Calculated properties

| Formula | Symmetry | Case | measured | Functional | Remark | Atomic volume [Å3/atom] |
|---|---|---|---|---|---|---|
| Pd7Co | I4/mmm | - | - | MACE-MPA-0 (machine-learned potential) | not the ground state | 15.0 |
| Hg2Zn5S7 | I-4m2 | ε_biax = -1% in the (001) plane | - | PET-MAD-S 1.6+D3(BJ) (machine-learned potential) | - | 20.8 |
| Pd2GeSi | P2_1 | - | - | DFT (PBEsol) | doubtful: it relaxed to a cell whose proportions differ from the given one's by over 8% | 14.9 |
| LaFeO3 | R-3c | FM configuration | LaFeO3 (Pnma): volume 12.10 Å³/atom (50 K, diffraction) | r2SCAN meta-GGA | doubtful | 12.2 |
| MgZnIn4Se8 | R3m | - | - | r2SCAN meta-GGA | - | 25.6 |
| NbSn | I4/mmm | - | - | DFT (PBEsol) | - | 22.0 |
| VPbO2 | R-3m | - | - | r2SCAN meta-GGA | - | 14.5 |
| TaPd | P4/nmm | - | - | r2SCAN meta-GGA | - | 16.4 |